DFT results

In the lab, the (001) surface of TiO2 (P42/mnm) shows an ionisation energy of 7.36 eV (single crystal, (001) face, photoelectron spectroscopy). Within DFT (PBE), the (001) surface of rutile TiO2 [P42/mnm] (8.8 Å film) is found to have an ionisation energy of 6.27 eV.
tetragonal Pb₂SSe(100) [P4/nmm] (8.6 Å slab) was studied in HSE06@PBE, where its ionisation energy equals 4.88 eV.
Within DFT (PBE), a neutral missing aluminum atom in a sheet of magnesium aluminum hydride (supercell of 44 atoms) (remark: doubtful) is found to have an ionisation energy of 6.00 eV.
Within DFT (PBEsol), the (11-20) surface of Cd2Zn3S3Se2 [R3m] (7.9 Å film) is found to have an ionisation energy of 5.98 eV.
orthorhombic PtBa₂H₆(110) [Cmce] (10.9 Å slab) was studied in HSE06 hybrid DFT, where its ionisation energy equals 4.31 eV.
4H-silicon carbide(101̄0) (slab thickness 8.0 Å, H-passivated) was studied in PBEsol+D3, where its ionisation energy equals 5.04 eV.
orthorhombic AlGa₂As₃(010) [Cmc2₁] (10.4 Å slab) was studied in DFT-LDA, where its ionisation energy equals 5.23 eV.
A (0001) film of Lu2O3 (about 12 Å thick) was studied in DFT-LDA, where its ionisation energy equals 6.88 eV.